Relaxed structures from a DFT study of Se on O's site in ZrO2 (Pca21)

They can include metastable forms and reference structures, such as a clean host or a free molecule. Learned potentials proposed many of the starting structures, and made any amorphous part.

A periodic cell (O63SeZr32, charge +3, atomic moments summing to 0.8 μB), relaxed in r2SCAN with forces of up to 0.26 eV/Å left:
96
Lattice="10.5722 0 0 5.2861 -10.1442 0 5.2861 0 -10.1948" pbc="T T T"
Zr 8.104 -1.184 -10.189
O 19.892 -9.937 -8.993
O 9.22 -4.758 -8.992
O 11.996 -10.101 -8.944
O 14.711 -9.978 -8.91
O 12.004 -5.26 -8.932
O 17.27 -5.299 -8.922
O 14.647 -4.89 -8.925
O 11.968 -0.283 -8.928
O 16.645 -7.944 -8.409
O 13.88 -7.304 -8.415
O 5.966 -2.828 -8.427
O 13.901 -2.15 -8.391
O 11.189 -3.056 -8.274
O 8.577 -2.092 -8.293
O 8.856 -7.317 -8.203
Se 10.512 -8.077 -7.867
Zr 15.691 -6.257 -7.661
Zr 7.66 -3.821 -7.684
Zr 13.279 -9.055 -7.589
Zr 18.208 -9.089 -7.622
Zr 10.409 -5.628 -7.581
Zr 13.133 -3.85 -7.641
Zr 10.435 -1.265 -7.639
Zr 5.114 -1.166 -7.644
O 9.121 -9.986 -6.35
O 6.495 -5.254 -6.392
O 14.444 -4.909 -6.374
O 6.563 -0.228 -6.381
O 11.787 -0.183 -6.375
O 14.507 -10.003 -6.349
O 11.851 -5.138 -6.301
O 9.112 -4.708 -6.342
O 12.505 -7.949 -5.932
O 15.131 -7.31 -5.875
O 4.585 -2.208 -5.877
O 7.23 -7.944 -5.84
O 9.951 -7.11 -5.806
O 7.195 -2.886 -5.824
O 12.528 -2.829 -5.832
O 9.903 -2.151 -5.752
Zr 10.763 -8.978 -5.104
Zr 16.038 -8.952 -5.067
Zr 13.389 -6.26 -5.093
Zr 8.081 -6.239 -5.115
Zr 5.447 -3.89 -5.095
Zr 8.089 -1.223 -5.094
Zr 13.401 -1.193 -5.072
Zr 10.774 -3.8 -4.992
O 9.391 -9.953 -3.815
O 14.631 -9.955 -3.842
O 6.722 -5.28 -3.833
O 12.031 -5.25 -3.799
O 9.369 -4.888 -3.823
O 14.659 -4.903 -3.83
O 6.71 -0.182 -3.842
O 12.017 -0.181 -3.837
O 11.325 -7.934 -3.34
O 8.664 -7.274 -3.336
O 13.959 -7.275 -3.304
O 6.013 -2.895 -3.263
O 3.395 -2.198 -3.276
O 8.656 -2.213 -3.281
O 6.004 -7.993 -3.229
O 11.333 -2.884 -3.222
Zr 7.827 -8.967 -2.575
Zr 13.055 -8.954 -2.594
Zr 5.15 -6.266 -2.564
Zr 10.427 -6.259 -2.582
Zr 7.783 -3.915 -2.568
Zr 5.149 -1.186 -2.555
Zr 10.407 -1.192 -2.607
Zr 13.104 -3.89 -2.544
O 9.165 -9.961 -1.262
O 14.465 -9.972 -1.345
O 6.533 -5.276 -1.288
O 11.827 -5.279 -1.282
O 3.902 -4.905 -1.299
O 9.176 -4.888 -1.285
O 1.274 -0.273 -1.329
O 6.537 -0.183 -1.291
O 9.859 -7.288 -0.773
O 9.871 -2.185 -0.751
O 7.189 -7.965 -0.735
O 12.528 -7.956 -0.735
O 4.565 -7.267 -0.7
O 1.978 -2.917 -0.677
O 7.218 -2.894 -0.717
O 4.582 -2.174 -0.699
Zr 5.441 -9.05 -0.255
Zr 13.351 -6.218 -0.081
Zr 5.47 -3.877 -0.076
Zr 8.102 -1.196 -0.056
Zr 10.75 -8.974 -0.037
Zr 8.112 -6.269 -0.035
Zr 10.733 -3.893 -0.05
